| compound | symmetry | system | experimental value | method | result |
|---|---|---|---|---|---|
| rhombohedral AlBiO$_{3}$ | - | - | - | DFT-PBEsol | E$_{form}$ -2.05 eV/atom |
| Ga$_{2}$Cr$_{3}$Nb$_{3}$ | R32, #155 | - | - | DFT-PBEsol | E$_{form}$ -0.07 eV/atom |
| PdPtFe$_{2}$(110) | Pmmm, #47 | 8.7 Å film | - | PET-OMat-S (machine-learned potential) | surface formation energy 1.70 J m-2 |
| V2Al5 | P4/mbm | (100) surface, 4.5 Å film | - | DFT-PBEsol | nearest-neighbor distance averaged over all atoms 2.582 Å; slab thickness between the outermost nuclei 4.036 Å; minimum interatomic distance 2.555 Å |
| rhombohedral antimony(10-11) | R-3m, #166 | 3.6 Å film | - | DFT (LDA) | surface formation energy 0.39 J m-2 |
| AlCuPt$_{2}$ | P4/mmm, #123 | Ge substituting for Al (Ge$_{\mathrm{Al}}$), 1 in 8 | - | DFT-r2SCAN | lattice parameter a 3.960 Å; unit-cell edge length c 3.526 Å; mean distance between the dopant and its 12 nearest neighbours 2.716 Å; ΔV/V (per-atom volumes) 0.399 % |
| InNi$_{2}$Sb(100) | Pmn2$_{1}$, #31 | 7.6 Å film | - | DFT-r2SCAN | density of states within about 0.2 eV of the Fermi energy 0.495 states/eV per atom |
| SnSiC$_{2}$ | P3m1, #156 | In substituting for Sn (In$_{\mathrm{Sn}}$) (site 2 of 3), 1 in 12 | - | DFT-PBEsol | lattice parameter a 3.312 Å; unit-cell edge length c 16.47 Å; mean distance between the dopant and its 4 nearest neighbours 2.161 Å; ΔV/V (per-atom volumes) -0.109 % |
| MoW$_{3}$S$_{6}$Se$_{2}$ | Cm, #8 | two-dimensional (2D) nanosheet, 1 layer | - | DFT (LDA) | harmonic mean of the directional hole effective masses 0.489 mₑ |
| Sr2MgB2O6 | C2/m | - | volume 11.35 Å³/atom (113 K, diffraction) | DFT-PBE | average volume per atom 11.7 Å³ per atom |
| WSi$_{2}$ (tungsten disilicide) | - | film, in (001) orientation,, about 8 Å thick | - | DFT-PBEsol | density of states within about 0.2 eV of the Fermi energy 0.585 states/eV per atom |
| MgNaAs | P4/nmm, #129 | - | a = 4.417, c = 7.13 Å (diffraction) | DFT-PBE | lattice parameter a 4.423 Å; unit-cell edge length c 7.175 Å; ρ 2.892 g/cm³; nearest-neighbor distance averaged over all atoms 2.799 Å; minimum interatomic distance 2.705 Å |
| Al7P3As2Sb2 | R3m | neutral As vacancy (site 2 of 2), 56-atom cell, from the pure elements | - | MACE-MPA-0+D3(BJ) (machine-learned potential) | formation energy E$_{f}$ 3.23 eV |
| AgAu | - | film, in (11-20) orientation,, about 9 Å thick ({110} on the underlying cubic axes) | - | DFT-PBEsol | work function 4.67 eV |
| C54 TiSi2 | Fddd | (001) surface, 10.6 Å film | - | PW91 | density of states within about 0.2 eV of the Fermi energy 0.563 states/eV per atom |
| ZnSiN$_{2}$ (zinc silicon nitride) | P3m1, #156 | (11-20) surface, 13.8 Å film | - | HSE06@PBE | valence band maximum below the vacuum level 6.00 eV |